Computed values

According to GGA-PBE, SiWO5 (space group I4mm, tetragonal) (at 8 GPa) has an atomic volume of 14.3 A^3/atom. According to HSE06, Si3Ge13 (space group P3m1, trigonal) has a computed lowest direct band-gap energy E_dir of 0.696 eV. At the PET-OMat-S (machine-learned potential) level, GaInN2 (space group P3m1, trigonal) (on the lattice of InAlN2) shows a bulk elastic modulus of 169 GPa. According to GGA-PBE, diamond-cubic germanium (space group Fd-3m, cubic) has an atomic volume of 24.0 A^3/atom. Experimentally, it has a volume of 22.64 Å³/atom (298 K, diffraction).